[r2SCAN+rVV10] CoMoP5Pd3 (P2_1): formation energy = -0.45 eV per atom
[r2SCAN] Zn3N2 (R-3m): computed least direct gap = 0.52 eV [lab value: Zn3N2 (cubic anti-bixbyite, Ia-3): optical gap = 1.31 eV (film, optical transmittance and reflectance)]